BaBiO2I (Cmcm): theory against experiment

Volume. Calculations give 26.3 Å³/atom with DFT-PBE, 25.57 Å³/atom with DFT (r2SCAN), 23.87 Å³/atom with HSE06+D3, 24.88 Å³/atom with vdW-DF3-opt2, 24.47 Å³/atom with DFT-PBEsol, 24.81 Å³/atom with r²SCAN+rVV10, 25.7 Å³/atom with PBE+D4, 26.24 Å³/atom with MACE-MPA-0 (machine-learned potential), 26.59 Å³/atom with SevenNet-0 (machine-learned potential), 25.42 Å³/atom with r²SCANh, 24.97 Å³/atom with r²SCAN+D3(BJ) and 25.61 Å³/atom with hybrid DFT (HSE06). Experiment gives 24.69 Å³/atom (diffraction).